Relaxed structures from a DFT study of interstitial Fe in GeSe2 (I-42d)

They can include metastable forms and reference structures, such as a clean host or a free molecule. Learned potentials proposed many of the starting structures, and made any amorphous part.

A periodic cell (FeGe16Se32, charge -3, net moment 1 μB), relaxed in HSE06:
49
Lattice="-11.5864 0 0 0 -11.5864 0 -5.7932 -5.7932 9.6418" pbc="T T T"
Ge -11.253 -5.832 0.162
Ge -5.94 -5.878 0.456
Se -3.975 -3.845 0.866
Se -10.213 -10.11 1.116
Se -7.586 -7.723 1.073
Se -1.911 -0.885 1.104
Se -1.304 -7.221 1.203
Se -7.119 -1.491 1.15
Se -4.487 -10.217 1.312
Fe -1.736 -3.209 1.335
Se -9.672 -4.849 1.605
Ge -11.194 -3.114 2.12
Ge -5.487 -2.803 2.284
Ge -11.616 -8.763 2.443
Ge -6.057 -8.804 2.415
Se -10.017 -13.099 3.413
Se -6.975 -4.261 3.448
Se -4.497 -7.309 3.485
Se -13.159 -10.144 3.588
Se -13.03 -4.359 3.553
Se -4.317 -12.986 3.77
Se -7.263 -10.261 3.843
Se -10.218 -7.43 3.794
Ge -3.035 -8.694 4.749
Ge -8.486 -2.811 4.669
Ge -14.419 -2.935 4.79
Ge -8.784 -8.865 4.997
Se -9.993 -4.316 5.699
Se -13.005 -13.092 6.021
Se -4.352 -10.239 5.955
Se -13.2 -7.274 5.992
Se -7.317 -7.311 6.047
Se -4.33 -4.321 6.03
Se -7.346 -12.962 6.104
Se -10.21 -10.216 6.245
Ge -8.684 -5.684 7.098
Ge -14.419 -11.595 7.205
Ge -14.594 -5.847 7.249
Ge -8.816 -11.667 7.637
Se -7.184 -15.8 8.154
Se -10.276 -7.064 8.151
Se -15.93 -13.062 8.299
Se -13.15 -15.957 8.381
Se -10.453 -13.125 8.539
Se -13.071 -10.246 8.477
Se -16.09 -7.225 8.485
Se -6.809 -9.994 8.83
Ge -5.987 -17.279 9.586
Ge -11.632 -5.747 9.565

A periodic cell (FeGe16Se32, charge -3, net moment 3 μB), relaxed in HSE06:
49
Lattice="-11.5864 0 0 0 -11.5864 0 -5.7932 -5.7932 9.6418" pbc="T T T"
Ge -11.257 -5.831 0.192
Ge -5.997 -5.926 0.549
Se -4.138 -3.838 0.767
Se -10.234 -10.123 1.133
Se -7.644 -7.824 1.073
Se -7.161 -1.432 1.136
Se -1.945 -0.836 1.121
Se -1.318 -7.229 1.209
Se -4.498 -10.214 1.317
Fe -1.835 -3.224 1.267
Se -9.669 -4.901 1.654
Ge -11.02 -2.949 1.922
Ge -5.542 -2.761 2.256
Ge -6.093 -8.839 2.425
Ge -11.629 -8.763 2.459
Se -9.895 -13.069 3.439
Se -6.963 -4.272 3.425
Se -4.534 -7.333 3.494
Se -12.92 -4.231 3.498
Se -13.168 -10.138 3.607
Se -4.318 -12.992 3.745
Se -10.214 -7.466 3.828
Se -7.254 -10.301 3.883
Ge -8.42 -14.388 4.693
Ge -3.062 -8.702 4.761
Ge -14.392 -2.921 4.766
Ge -8.784 -8.911 5.021
Se -9.966 -4.293 5.678
Se -13 -13.074 6.018
Se -4.352 -10.252 5.992
Se -13.218 -7.272 5.974
Se -4.316 -4.317 5.98
Se -7.328 -7.333 6.05
Se -7.3 -12.976 6.176
Se -10.213 -10.245 6.288
Ge -8.685 -5.681 7.073
Ge -14.411 -11.598 7.238
Ge -14.602 -5.843 7.231
Ge -8.819 -11.702 7.656
Se -7.154 -15.822 8.113
Se -10.29 -7.039 8.122
Se -13.148 -15.951 8.34
Se -15.922 -13.062 8.333
Se -13.031 -10.272 8.5
Se -16.07 -7.218 8.521
Se -10.417 -13.131 8.64
Se -6.813 -10.006 8.79
Ge -11.634 -17.313 9.546
Ge -6.006 -17.281 9.592

A periodic cell (FeGe16Se32, charge -4, net moment 4 μB), relaxed in HSE06:
49
Lattice="-11.5864 0 0 0 -11.5864 0 -5.7932 -5.7932 9.6418" pbc="T T T"
Ge -11.194 -5.734 0.198
Ge -6.081 -5.971 0.54
Se -4.015 -4.008 0.714
Se -10.255 -10.132 1.117
Se -1.3 -7.17 1.141
Se -7.109 -1.504 1.05
Se -1.942 -0.84 1.133
Se -7.724 -7.815 1.203
Fe -1.744 -3.231 1.259
Se -4.531 -10.207 1.354
Se -9.666 -4.911 1.791
Ge -10.885 -2.865 1.899
Ge -5.465 -2.86 2.137
Ge -11.649 -8.727 2.414
Ge -6.136 -8.852 2.489
Se -6.899 -4.272 3.377
Se -9.797 -13.048 3.498
Se -13.214 -10.1 3.53
Se -4.571 -7.327 3.526
Se -12.882 -4.184 3.503
Se -4.333 -13.018 3.633
Se -10.235 -7.496 3.841
Se -7.273 -10.337 3.937
Ge -14.405 -2.897 4.718
Ge -8.322 -14.368 4.758
Ge -3.057 -8.677 4.756
Ge -8.88 -9 5.069
Se -9.918 -4.323 5.632
Se -4.345 -10.284 5.909
Se -13.014 -13.055 5.966
Se -13.22 -7.241 5.976
Se -4.304 -4.277 5.979
Se -7.374 -7.415 6.054
Se -7.401 -12.96 6.347
Se -10.324 -10.326 6.276
Ge -8.674 -5.706 7.049
Ge -14.417 -11.596 7.212
Ge -14.584 -5.785 7.246
Ge -8.968 -11.699 7.921
Se -7.139 -15.846 8.087
Se -10.275 -7.035 8.138
Se -13.077 -15.888 8.292
Se -15.9 -13.031 8.358
Se -10.743 -13.212 8.546
Se -13.143 -10.247 8.548
Se -16.057 -7.218 8.481
Se -6.513 -9.8 8.78
Ge -11.628 -17.291 9.53
Ge -6.014 -17.306 9.576

A periodic cell (FeGe16Se32, charge +4), relaxed in HSE06:
49
Lattice="-11.5864 0 0 0 -11.5864 0 -5.7932 -5.7932 9.6418" pbc="T T T"
Ge -5.783 -11.589 0.128
Ge -11.559 -5.801 0.094
Se -4.304 -10.142 1.218
Se -1.49 -7.219 1.176
Se -7.137 -7.096 1.214
Se -10.204 -4.263 1.213
Se -4.216 -4.214 1.217
Se -1.6 -1.562 1.24
Se -7.167 -1.532 1.229
Se -10.272 -10.279 1.261
Ge -11.644 -8.68 2.381
Ge -5.761 -8.656 2.372
Ge -11.663 -3.05 2.579
Ge -5.719 -2.733 2.618
Se -7.25 -10.118 3.469
Se -10.15 -7.234 3.487
Se -10.199 -13.098 3.612
Se -13.049 -10.122 3.608
Se -4.343 -7.24 3.614
Se -7.117 -4.303 3.67
Se -4.206 -12.967 3.763
Se -13.109 -4.434 3.773
Ge -8.697 -8.676 4.643
Ge -2.929 -8.694 4.817
Ge -8.692 -2.911 4.803
Ge -14.45 -14.495 5.004
Se -10.201 -10.055 5.86
Se -7.198 -7.312 5.879
Se -7.293 -12.979 5.979
Se -4.349 -10.178 6.007
Se -10.104 -4.417 5.976
Se -13.097 -7.282 6.063
Se -13.015 -13.032 6.161
Se -4.332 -4.323 6.176
Ge -8.819 -11.522 7.028
Ge -8.569 -5.841 7.059
Ge -14.48 -11.55 7.268
Ge -14.495 -5.836 7.293
Se -12.897 -16.038 8.397
Se -7.325 -15.979 8.413
Se -16.016 -12.967 8.407
Se -10.034 -12.953 8.424
Se -13.021 -10.075 8.43
Se -7.271 -10.055 8.355
Se -10.033 -7.345 8.43
Se -15.959 -7.292 8.471
Ge -11.56 -11.553 9.515
Ge -5.838 -5.798 9.536
Fe -8.652 -8.725 9.585

A periodic cell (FeGe16Se32, charge +4, net moment 4 μB), relaxed in HSE06:
49
Lattice="-11.5864 0 0 0 -11.5864 0 -5.7932 -5.7932 9.6418" pbc="T T T"
Ge -5.812 -11.556 0.093
Ge -11.563 -5.809 0.083
Se -10.219 -10.229 1.229
Se -4.312 -10.135 1.2
Se -7.183 -7.196 1.193
Se -1.477 -7.244 1.175
Se -10.168 -4.291 1.203
Se -7.212 -1.497 1.202
Se -4.349 -4.359 1.33
Se -1.468 -1.428 1.327
Ge -11.61 -8.676 2.389
Ge -5.766 -8.681 2.393
Ge -11.6 -3.004 2.543
Ge -5.787 -2.773 2.558
Se -7.221 -10.14 3.546
Se -10.113 -7.24 3.512
Se -10.155 -13.064 3.607
Se -13.026 -10.105 3.617
Se -4.341 -7.243 3.612
Se -7.183 -4.313 3.648
Se -4.255 -12.985 3.707
Se -13.098 -4.386 3.697
Ge -8.688 -8.69 4.702
Ge -2.899 -8.672 4.812
Ge -8.697 -2.9 4.815
Ge -14.466 -14.482 4.953
Se -10.167 -10.087 5.926
Se -7.223 -7.295 5.949
Se -7.266 -13.035 6.024
Se -4.32 -10.189 5.976
Se -13.077 -7.246 6.049
Se -10.131 -4.378 5.98
Se -13.008 -13.046 6.114
Se -4.349 -4.353 6.092
Ge -8.778 -11.568 7.087
Ge -8.607 -5.786 7.089
Ge -14.462 -11.577 7.254
Ge -14.505 -5.821 7.274
Se -7.181 -10.142 8.298
Se -10.174 -7.223 8.32
Se -12.981 -15.983 8.417
Se -7.29 -15.95 8.42
Se -15.969 -12.985 8.427
Se -13.024 -10.1 8.43
Se -10.054 -12.982 8.454
Se -15.942 -7.288 8.464
Ge -11.597 -11.59 9.554
Fe -8.688 -8.703 9.617
Ge -5.808 -5.788 9.554

A periodic cell (FeGe16Se32, net moment 4 μB), relaxed in HSE06:
49
Lattice="-11.5864 0 0 0 -11.5864 0 -5.7932 -5.7932 9.6418" pbc="T T T"
Ge -11.287 -5.965 0.115
Fe -2.005 -3.346 1.123
Se -10.297 -10.205 1.199
Se -4.39 -10.143 1.232
Se -1.335 -7.279 1.212
Se -7.212 -7.225 1.22
Se -7.24 -1.423 1.173
Se -2.006 -0.917 1.202
Se -4.432 -4.357 1.276
Se -9.722 -4.844 1.439
Ge -11.192 -2.998 1.919
Ge -5.814 -8.7 2.424
Ge -5.826 -2.808 2.432
Ge -11.605 -8.757 2.499
Se -10.098 -13.075 3.444
Se -13.023 -4.345 3.383
Se -4.308 -13.075 3.645
Se -7.268 -10.13 3.611
Se -4.362 -7.294 3.641
Se -13.057 -10.132 3.743
Se -7.204 -4.245 3.676
Se -10.182 -7.352 3.754
Ge -14.42 -3.008 4.734
Ge -8.711 -14.381 4.79
Ge -14.522 -8.695 4.894
Ge -8.664 -8.725 4.893
Se -12.996 -13.111 5.912
Se -10.151 -4.292 5.898
Se -7.23 -12.981 6.04
Se -4.326 -10.233 6.03
Se -7.282 -7.214 6.046
Se -4.334 -4.356 5.998
Se -10.046 -10.138 6.199
Se -13.154 -7.272 6.18
Ge -14.434 -11.708 7.147
Ge -8.743 -5.707 7.156
Ge -8.596 -11.579 7.346
Ge -14.608 -5.807 7.329
Se -7.227 -15.835 8.201
Se -10.298 -7.119 8.248
Se -15.881 -13.168 8.305
Se -12.973 -10.262 8.327
Se -13.17 -15.924 8.507
Se -9.97 -13.038 8.584
Se -6.997 -10.219 8.597
Se -16.104 -7.202 8.553
Ge -11.628 -17.321 9.617
Ge -6.077 -17.327 9.636
Ge -11.571 -11.649 9.604

A periodic cell (FeGe16Se32, charge -2, net moment 2 μB), relaxed in HSE06 with forces of up to 0.11 eV/Å left:
49
Lattice="-11.5864 0 0 0 -11.5864 0 -5.7932 -5.7932 9.6418" pbc="T T T"
Ge -11.315 -5.989 0.122
Ge -5.926 -5.842 0.594
Se -4.142 -3.712 0.838
Se -7.546 -7.782 1.028
Se -1.915 -0.965 1.001
Se -10.181 -10.131 1.135
Fe -1.845 -3.294 1.231
Se -7.194 -1.371 1.188
Se -4.453 -10.198 1.266
Se -1.324 -7.306 1.271
Se -9.742 -4.861 1.456
Ge -11.304 -3.176 2.06
Ge -5.567 -2.663 2.33
Ge -6.024 -8.825 2.406
Ge -11.576 -8.814 2.491
Se -10.129 -13.114 3.327
Se -4.472 -7.351 3.508
Se -13.08 -4.383 3.488
Se -7.053 -4.156 3.479
Se -13.11 -10.201 3.638
Se -4.312 -12.935 3.826
Se -10.199 -7.439 3.827
Se -7.228 -10.254 3.869
Ge -8.602 -14.346 4.662
Ge -3.005 -8.738 4.77
Ge -14.424 -2.938 4.78
Ge -8.682 -8.799 5.008
Se -10.05 -4.262 5.75
Se -12.987 -13.118 6.023
Se -4.313 -10.237 6.048
Se -13.164 -7.29 5.971
Se -7.265 -7.211 6.046
Se -4.339 -4.356 5.972
Se -7.313 -12.928 6.066
Se -10.087 -10.121 6.369
Ge -8.689 -5.635 7.107
Ge -14.382 -11.635 7.244
Ge -14.58 -5.858 7.199
Ge -8.724 -11.647 7.56
Se -10.308 -7.014 8.118
Se -7.18 -15.777 8.189
Se -15.919 -13.149 8.265
Se -13.187 -15.945 8.358
Se -12.96 -10.31 8.482
Se -16.066 -7.206 8.469
Se -7.025 -10.239 8.707
Se -10.095 -13 8.814
Ge -11.656 -17.293 9.555
Ge -5.961 -17.28 9.584

A periodic cell (FeGe16Se32, charge -2, net moment 4 μB), relaxed in HSE06:
49
Lattice="-11.5864 0 0 0 -11.5864 0 -5.7932 -5.7932 9.6418" pbc="T T T"
Ge -11.3 -5.99 0.158
Ge -5.954 -5.893 0.625
Se -4.275 -3.705 0.761
Se -7.58 -7.838 1.037
Se -1.97 -0.868 1.04
Se -10.218 -10.145 1.146
Fe -1.947 -3.266 1.179
Se -7.213 -1.321 1.179
Se -4.47 -10.193 1.276
Se -1.333 -7.321 1.263
Se -9.726 -4.903 1.514
Ge -11.144 -3.002 1.919
Ge -5.62 -2.652 2.314
Ge -6.048 -8.843 2.423
Ge -11.591 -8.811 2.511
Se -9.999 -13.07 3.395
Se -12.979 -4.282 3.435
Se -4.495 -7.36 3.522
Se -7.036 -4.186 3.481
Se -13.113 -10.198 3.666
Se -4.311 -12.956 3.794
Se -7.227 -10.285 3.893
Se -10.198 -7.457 3.851
Ge -8.531 -14.342 4.698
Ge -3.029 -8.747 4.781
Ge -14.396 -2.935 4.752
Ge -8.687 -8.832 5.018
Se -10.026 -4.238 5.736
Se -4.317 -4.364 5.923
Se -12.984 -13.11 6.015
Se -13.189 -7.307 5.983
Se -7.288 -7.221 6.042
Se -7.248 -12.943 6.125
Se -4.316 -10.257 6.068
Se -10.098 -10.139 6.384
Ge -8.695 -5.629 7.093
Ge -14.593 -5.864 7.198
Ge -14.384 -11.65 7.266
Ge -8.735 -11.684 7.544
Se -7.153 -15.783 8.138
Se -10.324 -7.001 8.088
Se -13.202 -15.943 8.342
Se -15.907 -13.161 8.307
Se -12.937 -10.342 8.493
Se -16.068 -7.208 8.505
Se -7.016 -10.278 8.657
Se -10.077 -13.017 8.84
Ge -11.653 -17.277 9.535
Ge -5.996 -17.276 9.578

A periodic cell (FeGe16Se32, charge -1, net moment 5 μB), relaxed in HSE06:
49
Lattice="-11.5864 0 0 0 -11.5864 0 -5.7932 -5.7932 9.6418" pbc="T T T"
Ge -11.574 -0.201 0.029
Ge -11.484 -5.804 0.118
Se -10.075 -10.146 0.894
Se -7.135 -1.533 0.915
Se -4.433 -4.341 1.08
Se -4.35 -10.183 1.2
Se -1.274 -7.367 1.215
Se -7.23 -7.258 1.17
Se -1.349 -1.553 1.31
Se -10.187 -4.397 1.4
Fe -8.523 -11.514 2.253
Ge -5.737 -8.646 2.355
Ge -5.784 -2.92 2.385
Ge -11.439 -8.755 2.591
Ge -11.65 -3.054 2.908
Se -13.551 -4.641 3.396
Se -13.228 -10.238 3.544
Se -4.39 -13.097 3.615
Se -4.304 -7.238 3.563
Se -7.313 -4.216 3.591
Se -7.131 -10.059 3.735
Se -9.928 -7.083 3.675
Se -9.844 -12.633 3.846
Ge -2.93 -8.767 4.774
Ge -3.016 -3.109 4.754
Ge -8.517 -14.234 4.903
Ge -8.648 -8.554 4.919
Se -13.103 -13.192 5.847
Se -4.375 -10.172 6.021
Se -13.094 -7.31 5.987
Se -9.984 -4.19 5.983
Se -7.12 -7.193 6.08
Se -10.004 -10.009 6.191
Se -4.439 -4.362 6.17
Se -7.069 -13.01 6.296
Ge -14.498 -11.703 7.08
Ge -14.532 -5.877 7.19
Ge -8.583 -5.694 7.179
Ge -8.581 -11.527 7.344
Se -13.038 -15.968 8.301
Se -13.052 -10.254 8.255
Se -10.102 -7.154 8.262
Se -15.883 -13.028 8.414
Se -10.116 -12.998 8.4
Se -15.884 -7.366 8.42
Se -7.151 -16.001 8.53
Se -7.203 -10.146 8.64
Ge -11.634 -11.612 9.544
Ge -11.507 -5.72 9.467

A periodic cell (FeGe16Se32, charge +3, net moment 5 μB), relaxed in DD-RSH-CAM:
49
Lattice="-11.5864 0 0 0 -11.5864 0 -5.7932 -5.7932 9.6418" pbc="T T T"
Ge -5.828 -11.561 0.083
Ge -11.533 -5.814 0.092
Se -10.213 -10.195 1.221
Se -4.331 -10.154 1.201
Se -7.172 -7.2 1.208
Se -1.449 -7.226 1.2
Se -10.159 -4.283 1.212
Se -7.21 -1.501 1.2
Se -4.371 -4.384 1.321
Se -1.431 -1.42 1.321
Ge -11.605 -8.68 2.408
Ge -5.767 -8.696 2.399
Ge -11.584 -2.993 2.548
Ge -5.797 -2.793 2.546
Se -7.241 -10.131 3.549
Se -10.126 -7.244 3.549
Se -10.162 -13.05 3.628
Se -13.021 -10.11 3.621
Se -4.34 -7.268 3.606
Se -7.209 -4.314 3.635
Se -4.284 -13.008 3.682
Se -13.084 -4.374 3.688
Ge -8.681 -8.685 4.719
Ge -2.901 -8.693 4.812
Ge -8.695 -2.892 4.809
Ge -14.482 -14.486 4.918
Se -7.269 -13.028 6.01
Se -4.314 -10.153 6.012
Se -10.145 -10.085 5.962
Se -7.221 -7.29 5.966
Se -13.081 -7.249 6.031
Se -10.117 -4.371 5.985
Se -13.041 -13.043 6.09
Se -4.339 -4.338 6.093
Ge -8.773 -11.595 7.1
Ge -8.602 -5.779 7.093
Ge -14.47 -11.56 7.237
Ge -14.5 -5.817 7.247
Se -7.18 -10.167 8.307
Se -10.184 -7.211 8.307
Se -12.987 -15.99 8.41
Se -7.306 -15.948 8.434
Se -15.956 -12.973 8.427
Se -10.063 -13.008 8.447
Se -13.01 -10.116 8.425
Se -15.95 -7.257 8.447
Ge -11.605 -11.62 9.54
Ge -5.787 -5.756 9.546
Fe -8.69 -8.702 9.623

A periodic cell (FeGe16Se32, charge +3, net moment 3 μB), relaxed in DD-RSH-CAM:
49
Lattice="-11.5864 0 0 0 -11.5864 0 -5.7932 -5.7932 9.6418" pbc="T T T"
Ge -11.557 -5.81 0.048
Ge -5.821 -11.555 0.063
Se -10.18 -10.157 1.205
Se -4.334 -10.148 1.207
Se -7.203 -7.267 1.171
Se -1.447 -7.242 1.183
Se -10.168 -4.298 1.197
Se -7.219 -1.501 1.183
Se -4.398 -4.455 1.374
Se -1.417 -1.342 1.364
Ge -11.588 -8.665 2.408
Ge -5.777 -8.7 2.413
Ge -11.587 -2.942 2.497
Ge -5.81 -2.843 2.506
Se -10.13 -13.049 3.607
Se -4.301 -13.025 3.639
Se -13.007 -10.087 3.63
Se -7.234 -10.136 3.59
Se -4.339 -7.263 3.609
Se -10.098 -7.237 3.557
Se -13.073 -4.347 3.644
Se -7.235 -4.33 3.632
Ge -14.476 -8.672 4.824
Ge -8.684 -8.688 4.763
Ge -8.704 -2.901 4.817
Ge -14.484 -14.478 4.888
Se -7.264 -13.063 6.025
Se -4.299 -10.172 5.986
Se -10.136 -10.113 5.983
Se -7.239 -7.277 6.007
Se -13.074 -7.22 6.036
Se -10.14 -4.366 5.988
Se -4.351 -4.352 6.044
Se -13.027 -13.056 6.068
Ge -8.731 -11.594 7.139
Ge -8.653 -5.776 7.138
Ge -14.457 -11.578 7.234
Ge -14.51 -5.798 7.253
Se -7.115 -10.186 8.259
Se -10.257 -7.182 8.273
Se -13.025 -15.955 8.437
Se -7.281 -15.948 8.43
Se -15.912 -12.996 8.449
Se -13.009 -10.128 8.423
Se -10.073 -13 8.459
Se -15.943 -7.245 8.456
Ge -11.606 -11.607 9.587
Fe -8.693 -8.701 9.627
Ge -5.789 -5.766 9.594

A periodic cell (FeGe16Se32, charge +2, net moment 4 μB), relaxed in DD-RSH-CAM:
49
Lattice="-11.5864 0 0 0 -11.5864 0 -5.7932 -5.7932 9.6418" pbc="T T T"
Ge -5.823 -11.568 0.045
Ge -11.548 -5.807 0.051
Se -4.345 -10.157 1.192
Se -10.199 -10.141 1.194
Se -7.19 -7.245 1.187
Se -1.439 -7.222 1.195
Se -10.169 -4.289 1.202
Se -7.2 -1.506 1.192
Se -4.393 -4.452 1.369
Se -1.398 -1.353 1.368
Ge -11.601 -8.673 2.409
Ge -5.779 -8.707 2.398
Ge -11.57 -2.94 2.516
Ge -5.799 -2.846 2.514
Se -10.133 -13.033 3.626
Se -4.294 -13.026 3.635
Se -13.015 -10.101 3.629
Se -7.251 -10.123 3.577
Se -10.126 -7.251 3.576
Se -4.361 -7.28 3.619
Se -13.065 -4.347 3.647
Se -7.23 -4.33 3.637
Ge -8.688 -8.687 4.763
Ge -2.9 -8.69 4.814
Ge -8.692 -2.893 4.808
Ge -14.481 -14.482 4.879
Se -7.264 -13.046 6.016
Se -4.303 -10.161 6.004
Se -10.142 -10.101 5.993
Se -7.225 -7.282 5.994
Se -13.079 -7.235 6.018
Se -10.114 -4.354 5.995
Se -13.044 -13.048 6.068
Se -4.335 -4.337 6.058
Ge -8.736 -11.593 7.13
Ge -8.638 -5.789 7.124
Ge -14.467 -11.573 7.235
Ge -14.499 -5.804 7.234
Se -7.132 -10.188 8.275
Se -10.241 -7.188 8.272
Se -13.03 -15.974 8.433
Se -7.298 -15.961 8.436
Se -15.921 -12.99 8.449
Se -10.073 -12.999 8.448
Se -13.014 -10.137 8.435
Se -15.944 -7.234 8.448
Ge -11.6 -11.612 9.584
Fe -8.69 -8.694 9.638
Ge -5.788 -5.766 9.585

A periodic cell (FeGe16Se32, net moment 2 μB), relaxed in DD-RSH-CAM:
49
Lattice="-11.5864 0 0 0 -11.5864 0 -5.7932 -5.7932 9.6418" pbc="T T T"
Ge -5.828 -11.568 0.041
Ge -5.805 -5.841 0.023
Ge -11.541 -11.544 0.095
Se -10.062 -9.916 1.127
Se -4.359 -10.17 1.222
Se -7.208 -7.289 1.239
Se -1.401 -7.207 1.162
Se -10.179 -4.33 1.177
Se -7.199 -1.512 1.19
Se -4.387 -4.451 1.444
Se -1.605 -1.518 1.456
Ge -11.572 -8.622 2.361
Ge -11.642 -3.028 2.431
Ge -5.786 -8.73 2.456
Ge -5.803 -2.844 2.538
Se -10.2 -13.073 3.534
Se -12.998 -10.123 3.539
Se -10.165 -7.194 3.613
Se -7.246 -10.112 3.676
Se -4.327 -7.331 3.654
Se -13.032 -4.421 3.731
Se -7.261 -4.289 3.666
Se -4.367 -13.049 3.767
Ge -8.747 -14.427 4.797
Ge -14.434 -8.763 4.814
Ge -8.742 -8.644 4.778
Ge -14.441 -14.515 4.883
Se -10.249 -10.109 5.867
Se -12.957 -13.035 5.961
Se -7.348 -12.961 6
Se -13.027 -7.283 5.976
Se -7.284 -7.187 5.95
Se -10.138 -4.304 6.015
Se -4.234 -10.199 6.076
Se -4.293 -4.366 6.065
Ge -8.827 -11.497 7.12
Ge -14.476 -5.873 7.217
Ge -8.622 -5.686 7.17
Ge -14.376 -11.661 7.251
Se -7.33 -9.995 8.113
Se -10.25 -7.137 8.239
Se -13.023 -15.997 8.402
Se -7.239 -15.907 8.438
Se -15.614 -13.156 8.529
Se -10.076 -12.972 8.477
Se -12.973 -10.168 8.465
Se -15.906 -7.228 8.452
Ge -5.708 -11.649 9.47
Fe -8.771 -8.716 9.609

A periodic cell (FeGe16Se32, charge -3, net moment 1 μB), relaxed in DD-RSH-CAM:
49
Lattice="-11.5864 0 0 0 -11.5864 0 -5.7932 -5.7932 9.6418" pbc="T T T"
Ge -11.248 -5.834 0.165
Ge -5.988 -5.938 0.512
Se -4.075 -3.856 0.794
Se -10.249 -10.118 1.12
Se -7.629 -7.795 1.085
Se -7.134 -1.46 1.132
Se -1.928 -0.807 1.132
Se -1.313 -7.217 1.193
Se -4.495 -10.209 1.325
Fe -1.787 -3.222 1.266
Se -9.678 -4.876 1.635
Ge -11.098 -3.028 2.064
Ge -5.507 -2.78 2.251
Ge -11.631 -8.752 2.448
Ge -6.08 -8.826 2.43
Se -9.941 -13.077 3.443
Se -6.957 -4.237 3.449
Se -4.523 -7.326 3.5
Se -13.161 -10.122 3.61
Se -12.953 -4.308 3.559
Se -4.295 -13.004 3.738
Se -10.216 -7.45 3.809
Se -7.265 -10.283 3.869
Ge -8.436 -14.372 4.708
Ge -3.054 -8.695 4.766
Ge -14.393 -2.936 4.783
Ge -8.793 -8.893 5.009
Se -9.962 -4.303 5.681
Se -13.001 -13.08 6.015
Se -4.351 -10.257 5.967
Se -13.22 -7.281 6.003
Se -4.318 -4.319 6
Se -7.33 -7.334 6.052
Se -7.325 -12.939 6.169
Se -10.231 -10.229 6.252
Ge -8.68 -5.682 7.08
Ge -14.412 -11.597 7.218
Ge -14.599 -5.839 7.244
Ge -8.864 -11.684 7.657
Se -7.16 -15.808 8.106
Se -10.279 -7.041 8.132
Se -15.897 -13.068 8.33
Se -13.141 -15.959 8.359
Se -13.051 -10.274 8.498
Se -16.083 -7.208 8.501
Se -10.47 -13.151 8.575
Se -6.76 -10.031 8.723
Ge -11.623 -17.317 9.556
Ge -6.014 -17.276 9.576

A periodic cell (FeGe16Se32, charge -3, net moment 3 μB), relaxed in DD-RSH-CAM:
49
Lattice="-11.5864 0 0 0 -11.5864 0 -5.7932 -5.7932 9.6418" pbc="T T T"
Ge -11.231 -5.833 0.196
Ge -6.026 -5.964 0.572
Se -4.209 -3.863 0.72
Se -10.254 -10.118 1.126
Se -7.667 -7.867 1.087
Se -7.158 -1.411 1.139
Se -1.939 -0.779 1.138
Se -1.306 -7.218 1.21
Fe -1.871 -3.225 1.204
Se -4.504 -10.221 1.338
Se -9.66 -4.901 1.675
Ge -10.957 -2.909 1.933
Ge -5.553 -2.772 2.237
Ge -6.102 -8.855 2.445
Ge -11.634 -8.756 2.466
Se -9.838 -13.045 3.464
Se -4.546 -7.335 3.5
Se -12.9 -4.22 3.494
Se -6.958 -4.247 3.453
Se -13.169 -10.129 3.616
Se -4.297 -13.01 3.703
Se -10.219 -7.463 3.837
Se -7.256 -10.312 3.907
Ge -8.402 -14.374 4.74
Ge -3.066 -8.698 4.763
Ge -14.378 -2.924 4.759
Ge -8.798 -8.92 5.022
Se -9.96 -4.291 5.684
Se -12.993 -13.065 5.996
Se -4.347 -10.265 5.976
Se -13.228 -7.275 5.985
Se -4.308 -4.314 5.966
Se -7.347 -7.348 6.062
Se -7.311 -12.947 6.23
Se -10.241 -10.244 6.276
Ge -8.681 -5.675 7.076
Ge -14.41 -11.608 7.225
Ge -14.599 -5.831 7.228
Ge -8.878 -11.7 7.678
Se -7.134 -15.815 8.086
Se -10.281 -7.034 8.121
Se -13.136 -15.95 8.331
Se -15.9 -13.066 8.342
Se -13.031 -10.304 8.504
Se -16.07 -7.207 8.508
Se -10.464 -13.16 8.635
Se -6.746 -10.042 8.715
Ge -11.625 -17.306 9.543
Ge -6.011 -17.277 9.575

A periodic cell (FeGe16Se32, charge -4, net moment 4 μB), relaxed in DD-RSH-CAM with forces of up to 0.10 eV/Å left:
49
Lattice="-11.5864 0 0 0 -11.5864 0 -5.7932 -5.7932 9.6418" pbc="T T T"
Ge -11.174 -5.737 0.192
Ge -6.111 -5.991 0.546
Se -4.086 -4.014 0.671
Se -7.102 -1.491 1.045
Se -10.274 -10.131 1.108
Se -1.287 -7.167 1.137
Se -1.935 -0.797 1.143
Se -7.737 -7.847 1.21
Fe -1.786 -3.242 1.204
Se -4.537 -10.205 1.37
Se -9.664 -4.909 1.799
Ge -10.857 -2.852 1.929
Ge -5.481 -2.862 2.141
Ge -11.644 -8.718 2.419
Ge -6.143 -8.858 2.504
Se -6.892 -4.274 3.397
Se -9.772 -13.033 3.511
Se -13.212 -10.077 3.537
Se -4.576 -7.325 3.528
Se -12.884 -4.18 3.505
Se -4.313 -13.026 3.612
Se -7.275 -10.35 3.947
Se -10.234 -7.491 3.852
Ge -14.398 -2.9 4.724
Ge -8.299 -14.352 4.771
Ge -3.067 -8.673 4.764
Ge -8.883 -9.005 5.064
Se -9.887 -4.31 5.637
Se -4.349 -10.295 5.901
Se -13.003 -13.045 5.951
Se -13.231 -7.244 5.986
Se -4.315 -4.266 5.974
Se -7.387 -7.421 6.061
Se -10.319 -10.337 6.269
Se -7.414 -12.943 6.379
Ge -8.677 -5.709 7.061
Ge -14.419 -11.602 7.201
Ge -14.59 -5.772 7.238
Ge -8.991 -11.692 7.946
Se -7.134 -15.848 8.079
Se -10.271 -7.043 8.151
Se -13.069 -15.893 8.282
Se -15.88 -13.044 8.367
Se -13.143 -10.258 8.533
Se -16.042 -7.219 8.473
Se -10.751 -13.223 8.559
Se -6.471 -9.83 8.725
Ge -11.619 -17.281 9.528
Ge -6.012 -17.314 9.557
